{"compound": "Ga5InTe3Se3", "system": "nanosheet", "method": "HISS", "calculated largest Eg near the Fermi energy [eV]": 2.657, "calculated HOMO-LUMO gap [eV]": 2.657}
{"compound": "InNbO4", "space_group": "P2/c", "system": "Pb substituting for In, 1 in 4", "method": "HSE06", "remark": "doubtful", "calculated largest Eg near the Fermi energy [eV]": 2.215}
{"compound": "HgMgSeTe", "space_group": "Pmm2", "system": "Sb at the Te position (SbTe), 1 out of 8", "method": "LAK", "calculated largest Eg near the Fermi energy [eV]": 0.767, "calculated HOMO-LUMO gap [eV]": 0.000}
{"compound": "Ga2In2PAs3", "space_group": "C2", "system": "neutral As vacancy defect (VAs) (site 1 of 2), 32-atom simulation cell", "method": "HSE06", "calculated largest Eg near the Fermi energy [eV]": 1.099, "calculated HOMO-LUMO gap [eV]": 0.000}
{"compound": "chalcopyrite InCuSe2", "space_group": "I-42d", "system": "W at the In position (WIn), 1 out of 10", "method": "HSEsol", "calculated largest Eg near the Fermi energy [eV]": 0.329, "calculated HOMO-LUMO gap [eV]": 0.148, "total spin magnetic moment of the cell [Bohr magnetons]": 1, "highest spin moment of any atom [Bohr magnetons]": 0.643, "lab value": "undoped InCuSe2 (I-42d): band gap = 1.03 eV"}
{"compound": "chalcopyrite CdGeP2", "system": "Bi at the Ge position (BiGe), 1 out of 10", "method": "TASK", "remark": "doubtful", "calculated largest Eg near the Fermi energy [eV]": 0.638, "lab value": "undoped CdGeP2 (I-42d): band gap = 1.8 eV"}
{"compound": "AgSeF5", "space_group": "Cc", "system": "Cl at the F position (ClF) (site 5 of 5), 5% Cl doping", "method": "HSE06", "calculated largest Eg near the Fermi energy [eV]": 4.412, "calculated HOMO-LUMO gap [eV]": 4.412}
{"compound": "pyrite-type GeN2", "space_group": "Pa-3", "system": "F at the N position (FN), 3.12% F doping", "method": "DD-PBE0+SOC", "calculated largest Eg near the Fermi energy [eV]": 3.381, "calculated HOMO-LUMO gap [eV]": 3.381}
{"compound": "YHSe2", "system": "neutral Se vacancy defect (VSe) (3-fold site) in a sheet, 32-atom simulation cell", "method": "HSEsol", "calculated largest Eg near the Fermi energy [eV]": 2.673, "calculated HOMO-LUMO gap [eV]": 2.673}
{"compound": "IrMgRbCl6", "space_group": "P312", "system": "neutral interstitial F (F_i), 27-atom simulation cell", "method": "AM05", "calculated largest Eg near the Fermi energy [eV]": 1.975, "calculated HOMO-LUMO gap [eV]": 0.000}
{"compound": "CsC2O2", "space_group": "C2/m", "system": "neutral O vacancy, 40-atom cell", "method": "HSE06", "remark": "doubtful: it relaxed to a cell whose proportions differ from the given one's by over 8%", "calculated largest Eg near the Fermi energy [eV]": 3.744, "calculated HOMO-LUMO gap [eV]": 3.744}
{"compound": "beta-InSe", "system": "B at the Se position (BSe), 1 out of 16", "method": "r2SCAN+rVV10", "calculated largest Eg near the Fermi energy [eV]": 0.503, "calculated HOMO-LUMO gap [eV]": 0.000, "lab value": "undoped InSe (P63/mmc): band gap = 1.28 eV"}
{"compound": "Ti2PbCaO6", "space_group": "Amm2", "system": "neutral Ti vacancy defect (VTi), 30-atom simulation cell", "method": "HSE06", "calculated largest Eg near the Fermi energy [eV]": 1.779, "calculated HOMO-LUMO gap [eV]": 1.779}
{"compound": "AuLaOS", "space_group": "Cmme", "system": "neutral La vacancy defect (VLa), 32-atom simulation cell", "method": "HSE06", "calculated largest Eg near the Fermi energy [eV]": 1.565, "calculated HOMO-LUMO gap [eV]": 0.000}
{"compound": "ZnCdS2", "space_group": "Cm", "system": "neutral S vacancy defect (VS) (site 2 of 4), 32-atom simulation cell", "method": "HISS", "calculated largest Eg near the Fermi energy [eV]": 3.101, "calculated HOMO-LUMO gap [eV]": 3.101}
{"compound": "B-Gd2O3", "system": "Lu at the Gd position (LuGd) (site 1 of 3), 1 out of 12", "method": "PBEsol", "calculated largest Eg near the Fermi energy [eV]": 2.909, "calculated HOMO-LUMO gap [eV]": 2.909, "lab value": "Gd2O3 (C2/m): optical gap = 5.1 eV (roughly, at an unstated temperature, by electron energy-loss spectroscopy, on a thinned polycrystal)"}